Calculated properties

| Crystal | Symmetry | Case | Method | Result | measured |
|---|---|---|---|---|---|
| Bi₂GaIn | P4/mmm | - | GGA-PBE | mean atomic volume 28.1 Å³ per atom | - |
| BiLi₃ | P6₃/mmc | +1.6% uniaxial strain parallel to [11-20] | PET-OMat-S (machine-learned potential) | mean atomic volume 21.5 Å³ per atom | - |
| Fe₃Si | Pm-3m | - | PET-OMat-S (machine-learned potential) | mean atomic volume 11.4 Å³ per atom | Fe3Si (Fm-3m): volume = 11.24 Å³/atom (diffraction) |
| Ga₄TeSeS₂ | Fmm2 | -0.5% uniaxial strain parallel to [001] | PET-OMAD-S (machine-learned potential) | strain-induced change in total energy 0.012 meV/atom; σ (uniaxial, tension positive) -0.069 GPa | - |